Calculated properties

DFT-HSE06 gives orthorhombic molybdenum triselenide [Cmcm] a computed band gap Eg of 0.0 eV.
rVV10 gives trigonal Sn3V2Se10 [P-3m1] a computed band gap Eg of 0.0 eV.
DFT-HSE06 predicts that tetragonal Ga2CS [P-4m2] has a computed band gap Eg of 1.1 eV.
When BiMgBaF (P4/nmm) is measured, the band gap is 0.9 eV (LaOAgS-type (1111) tetragonal, powder, diffuse reflectance). PBE0 predicts that tetragonal BiMgBaF [P4/nmm] has a computed band gap Eg of 2.2 eV.
HSE06@PBE gives tetragonal ZrHf3O8 [I-42m] (ε_biax = +2% in the (001) plane) a computed band gap Eg of 6.0 eV.
GW (G₀W₀@r²SCAN) gives C4H5PO4S [P-1] a computed band gap Eg of 5.1 eV.
r²SCAN+rVV10 predicts that orthorhombic Si2CN4 [Aea2] (-1% [010] uniaxial strain) has a computed band gap Eg of 4.9 eV.
DFT-r2SCAN gives monoclinic Sr2BaS3 [C2/c] a computed band gap Eg of 2.8 eV.